DFT results

Task: estimate the r2SCAN+rVV10 result for Ga7AlN8 (space group P3m1).
Answer: calculated VBM–CBM gap 2.64 eV

Task: estimate the r²SCAN result for La8Hf15NbIr16 (space group P-4m2).
Answer: calculated VBM–CBM gap 0.00 eV

Q: What does r2SCAN+rVV10 give for Mn4AlGeC2 (space group P-6m2)?
A: The calculated VBM–CBM gap is 0.00 eV.

Task: estimate the r2SCANh result for Bi8ScIr7O32 (space group #1).
Answer: calculated VBM–CBM gap 0.00 eV

Q: What does HSE06 give for half-Heusler YPtSb?
A: The calculated VBM–CBM gap is 0.87 eV.
Experiment gives YPtSb (F-43m) a band gap of 0.16 eV (high-temperature resistivity).

Q: What does HSE06 give for M'-ErTaO4 (remark: 4f levels left out)?
A: The calculated VBM–CBM gap is 5.71 eV.

Task: estimate the r2SCAN+U result for CaFeSi2O6 (space group C2/c).
Answer: calculated VBM–CBM gap 3.14 eV

Q: What does HSE06 give for Rb8Li8Mg7NiO16 (space group Cm)?
A: The calculated VBM–CBM gap is 3.68 eV.

Task: estimate the HSE06 result for CaHI (space group #129).
Answer: calculated VBM–CBM gap 4.14 eV

Task: estimate the DD-r2SCANH with spin-orbit coupling result for GaSb.
Answer: calculated VBM–CBM gap 0.58 eV
Experiment gives GaSb (F-43m) a band gap of 0.72 eV (zinc blende, 300 K, optical absorption).

Q: What does r2SCAN+rVV10 give for LiBeN (space group #14)?
A: The calculated VBM–CBM gap is 3.19 eV.

Q: What does HSE06 give for Mg5HgO6 (space group C2/m)?
A: The calculated VBM–CBM gap is 3.04 eV.

Task: estimate the evGW0 result for LiBeBO3 (space group #2).
Answer: calculated VBM–CBM gap 10.28 eV

Q: What does HSE06 give for Ba3Si6O12N2 (space group #147)?
A: The calculated VBM–CBM gap is 6.35 eV.
In the lab, Ba3Si6O12N2 (P-3) shows an optical gap of 5.25 eV (powder, Tauc plot with exponent 1/2, diffuse reflectance).

Q: What does r2SCAN+rVV10 give for ScTe3 (space group P21/m)?
A: The calculated VBM–CBM gap is 0.00 eV.

Q: What does HSE06 give for MnIn8V7O32 (space group #42)?
A: The calculated VBM–CBM gap is 3.31 eV.

Task: estimate the HSE06 result for Hg2NpO4 (space group #2).
Answer: calculated VBM–CBM gap 2.08 eV

Q: What does DD-RSH-CAM with spin-orbit coupling give for cubic SrTiO3 (space group #221)?
A: The calculated VBM–CBM gap is 4.28 eV.
Experimentally, it has a band gap of 3.2 eV (powder, photoelectrochemical photocurrent spectrum).

Q: What does HSEsol give for palmierite-type Ba3Nb2O8 (space group #166)?
A: The calculated VBM–CBM gap is 6.09 eV.

Q: What does HSE06 give for CdGeO3 (space group #15)?
A: The calculated VBM–CBM gap is 3.26 eV.

Q: What does an optimally tuned hybrid give for spinel MgSc2S4?
A: The calculated VBM–CBM gap is 3.26 eV.
Experimentally, it has a band gap of 3.0 eV (powder, 300 K, optical).

Task: estimate the HSE06 result for Zn2GeSiN4 (space group #4).
Answer: calculated VBM–CBM gap 4.13 eV

Task: estimate the GW (G0W0@r2SCAN) result for La3InO6 (space group #36) (start: r²SCAN).
Answer: calculated VBM–CBM gap 4.68 eV

Q: What does r²SCAN give for CaNb4O8 (space group #8)?
A: The calculated VBM–CBM gap is 0.00 eV.

Task: estimate the G0W0 with spin-orbit coupling result for monoclinic ZnWO4.
Answer: calculated VBM–CBM gap 4.56 eV

Q: What does HSE06 give for SrCaAl2Si2N6 (space group P1)?
A: The calculated VBM–CBM gap is 4.63 eV.

Task: estimate the r2SCAN+rVV10 result for tetradymite-type Sb2Te2Se (space group #166).
Answer: calculated VBM–CBM gap 0.18 eV
When it is measured, the band gap is 0.34 eV (296 K, optical transmission).

Q: What does HSE06 give for HoCuTeS (space group #156) (remark: 4f levels left out)?
A: The calculated VBM–CBM gap is 1.62 eV.

Q: What does HSE06 give for Cu4ZnGe2S7 (space group #9)?
A: The calculated VBM–CBM gap is 1.73 eV.

Task: estimate the r²SCAN result for ScHf5N4 (space group #12).
Answer: calculated VBM–CBM gap 0.00 eV

Q: What does r²SCAN give for PtSi15C16 (space group I-42m)?
A: The calculated VBM–CBM gap is 0.14 eV.

Q: What does HSEsol give for Ag16Cd7SnSi8S32 (space group Cm)?
A: The calculated VBM–CBM gap is 2.04 eV.